FrK2Ag3Bi2 (R-3m) by PET-MAD-S 1.6 (machine-learned potential) → C44 14.38 GPa, largest normal-mode wavenumber at the simulation cell's Brillouin-zone center 170.4 1/cm, ν_VRH 0.261, aggregate compressional wave velocity VP 2.284 km/s, polycrystalline transverse sound velocity 1.299 km/s, Debye temperature (elastic) 131.3 K
Rb₂KTa₃O₉ (P3m1) by r2SCAN → C44 35.07 GPa, largest normal-mode wavenumber at the simulation cell's Brillouin-zone center 875.8 1/cm, ν_VRH 0.362, aggregate compressional wave velocity VP 5.158 km/s, polycrystalline transverse sound velocity 2.397 km/s, Debye temperature (elastic) 341.2 K
VRu4Ge3 (I4/mmm) by PET-OMat-S (machine-learned potential) → C44 59.39 GPa, ν_VRH 0.346, aggregate compressional wave velocity VP 5.547 km/s, polycrystalline transverse sound velocity 2.692 km/s, Debye temperature (elastic) 374.8 K
Sc₂IrO₆ (P4₂/mnm) by MACE-MPA-0 (machine-learned potential) → C44 58.03 GPa, ν_VRH 0.346
Cs₂LiAgBr₄ (P4mm) by PBEsol → C44 3.67 GPa, median energy of optical transitions 7.820 eV, ν_VRH 0.361, harmonic mean of the directional hole effective masses 0.937 m₀
CdZnTe2 (P3m1) by Stillinger-Weber (force field) → C44 16.62 GPa, ν_VRH 0.315, aggregate compressional wave velocity VP 3.614 km/s, polycrystalline transverse sound velocity 1.877 km/s, Debye temperature (elastic) 199.0 K
Nb2RhAl3 (P63/mmc) by HSE06 → C44 108.2 GPa, ν_VRH 0.262, aggregate compressional wave velocity VP 6.826 km/s, polycrystalline transverse sound velocity 3.876 km/s, Debye temperature (elastic) 517.0 K
Co₂Ni (I4/mmm) by PET-OMat-S (machine-learned potential) → C44 139.2 GPa, ν_VRH 0.268, aggregate compressional wave velocity VP 5.771 km/s, polycrystalline transverse sound velocity 3.248 km/s, Debye temperature (elastic) 486.6 K
CaCo₂SiP (I4mm) by MACE-MPA-0 (machine-learned potential) → C44 73.39 GPa, ν_VRH 0.207, aggregate compressional wave velocity VP 5.947 km/s, polycrystalline transverse sound velocity 3.614 km/s, Debye temperature (elastic) 484.4 K
BaAg₂Al (P6₃/mmc) by MACE-MPA-0 (machine-learned potential) → C44 14.91 GPa, ν_VRH 0.262, aggregate compressional wave velocity VP 3.374 km/s, polycrystalline transverse sound velocity 1.917 km/s, Debye temperature (elastic) 211.1 K
Au₂HgO₄ (I4₁/a) by MACE-MPA-0 (machine-learned potential) → C44 36.35 GPa, largest normal-mode wavenumber at the simulation cell's Brillouin-zone center 573.0 1/cm, ν_VRH 0.341, aggregate compressional wave velocity VP 3.367 km/s, polycrystalline transverse sound velocity 1.655 km/s, Debye temperature (elastic) 229.4 K
BaV₂CoO₈ (P3̄) by SevenNet-0 (machine-learned potential) (remark: doubtful: it relaxed to a cell whose proportions differ from the given one's by over 8%) → C44 21.88 GPa, ν_VRH 0.219, aggregate compressional wave velocity VP 3.588 km/s, polycrystalline transverse sound velocity 2.151 km/s, Debye temperature (elastic) 290.8 K
Zr₄NiGa (I422) by MACE-MPA-0 (machine-learned potential) → C44 39.46 GPa, ν_VRH 0.357, aggregate compressional wave velocity VP 4.542 km/s, polycrystalline transverse sound velocity 2.140 km/s, Debye temperature (elastic) 266.2 K
Zr2TiAl3 (P63/mmc) by PET-MAD-S 1.6 (machine-learned potential) → C44 73.37 GPa, ν_VRH 0.225, aggregate compressional wave velocity VP 6.428 km/s, polycrystalline transverse sound velocity 3.830 km/s, Debye temperature (elastic) 478.5 K
MnCo₃Ni₃ (P6₃/m) by MEAM (force field) → C44 75.26 GPa, largest normal-mode wavenumber at the simulation cell's Brillouin-zone center 294.4 1/cm, ν_VRH 0.310, aggregate compressional wave velocity VP 5.936 km/s, polycrystalline transverse sound velocity 3.113 km/s, Debye temperature (elastic) 463.4 K
Y2CS (P63/mmc) by PBEsol → C44 75.84 GPa, ν_VRH 0.222, aggregate compressional wave velocity VP 6.579 km/s, polycrystalline transverse sound velocity 3.935 km/s, Debye temperature (elastic) 489.3 K
Au₄In₅Sn₃ (R3m) by SevenNet-0 (machine-learned potential) → C44 7.48 GPa, ν_VRH 0.436
Sc₂MoSi₂ (P4/mbm) by SevenNet-0 (machine-learned potential) → C44 57.74 GPa, ν_VRH 0.342, aggregate compressional wave velocity VP 6.427 km/s, polycrystalline transverse sound velocity 3.150 km/s, Debye temperature (elastic) 407.7 K
ordered In₀.₅Ga₁.₅NAs (P3m1) by PBEsol → C44 28.02 GPa, ν_VRH 0.311, aggregate compressional wave velocity VP 4.839 km/s, polycrystalline transverse sound velocity 2.537 km/s, Debye temperature (elastic) 324.8 K
BeZnSn₂As₄ (I4̄) by PET-MAD-S 1.6 (machine-learned potential) → C44 49.03 GPa, ν_VRH 0.243, aggregate compressional wave velocity VP 4.549 km/s, polycrystalline transverse sound velocity 2.649 km/s, Debye temperature (elastic) 304.3 K
Ca2SCl2 (R-3m) by r²SCAN+D3(BJ) → C44 8.08 GPa, ν_VRH 0.257
BeZnS₂ (I4̄2d) by PET-OMat-S+D3(BJ) (machine-learned potential) → C44 63.24 GPa, ν_VRH 0.267, aggregate compressional wave velocity VP 6.592 km/s, polycrystalline transverse sound velocity 3.718 km/s, Debye temperature (elastic) 484.1 K
Ta3Pd2 (I4/mmm) by PET-MAD-S 1.6 (machine-learned potential) → C44 94.19 GPa, ν_VRH 0.376
CaSn₂ (R3̄m) by SevenNet-0 (machine-learned potential) → C44 11.53 GPa, ν_VRH 0.351, aggregate compressional wave velocity VP 2.931 km/s, polycrystalline transverse sound velocity 1.405 km/s, Debye temperature (elastic) 149.0 K
AlAsSiS (P3m1) by PET-MAD-S 1.6+D3(BJ) (machine-learned potential) → C44 11.05 GPa, ν_VRH 0.243
lanthanum yttriate (P6̄m2) by r2SCAN → C44 27.12 GPa, ν_VRH 0.343, aggregate compressional wave velocity VP 5.909 km/s, polycrystalline transverse sound velocity 2.886 km/s, Debye temperature (elastic) 351.8 K
lithium niobate-type magnesium metatitanate by MACE-MPA-0+D3(BJ) (machine-learned potential) → C44 71.68 GPa, ν_VRH 0.286, aggregate compressional wave velocity VP 8.383 km/s, polycrystalline transverse sound velocity 4.588 km/s, Debye temperature (elastic) 699.3 K [lab value: MgTiO3 (R-3): Debye temperature = 687 K (from elastic constants, from the density and sound velocities measured by Liebermann); MgTiO3 (ilmenite structure, R-3): longitudinal speed of sound = 8.38 km/s (polycrystal), transverse speed of sound = 4.49 km/s (polycrystal)]
Y₃NiIn₅ (P6̄2m) by PET-OMat-S (machine-learned potential) → C44 53.03 GPa, ν_VRH 0.260, aggregate compressional wave velocity VP 4.020 km/s, polycrystalline transverse sound velocity 2.290 km/s, Debye temperature (elastic) 263.2 K
Nb₃Se₁₂I (P4/mnc) by PET-OMat-S (machine-learned potential) → C44 4.67 GPa, ν_VRH 0.266
Na4In3RhSe8 (R-3m) by PBEsol → C44 21.20 GPa, largest normal-mode wavenumber at the simulation cell's Brillouin-zone center 230.1 1/cm, NaRhSe₂–NaInSe₂ mixing energy (R3̄m endmembers as reference) 9.331 meV per atom, ν_VRH 0.259, aggregate compressional wave velocity VP 3.864 km/s, polycrystalline transverse sound velocity 2.204 km/s
In2Ga2AsSb3 (P3m1) by PBEsol → C44 19.79 GPa, ν_VRH 0.291, Vickers hardness (empirical model) 3.495 GPa, aggregate compressional wave velocity VP 3.748 km/s, polycrystalline transverse sound velocity 2.035 km/s, Debye temperature (elastic) 217.4 K
Co₇Cu₃ (P3m1) by PET-OMat-S (machine-learned potential) → C44 58.91 GPa, ν_VRH 0.306